When cubic PrH<sub>2</sub> is calculated with revTPSS, the unit cell dimension a is 5.532 Å. As measured, it has a = 5.515 Å (face-centred cubic).
We ran BLYP on tetragonal Gd<sub>2</sub>CuO<sub>4</sub> (space group I4/mmm, #139) (remark: in its own antiferromagnetic order) and found that its magnetic moment per atom is 0.00 Bohr magnetons per atom.
When pyrite-type SiP2 (space group Pa-3) is calculated with revPBE, the unit cell dimension a is 5.766 Å. As measured, it has a = 5.681 Å (diffraction).
We ran BLYP on Heusler Ni2MnSn (space group Fm-3m) and found that its unit cell dimension a is 6.163 Å. As measured, it has a = 6.052 Å (L2_1).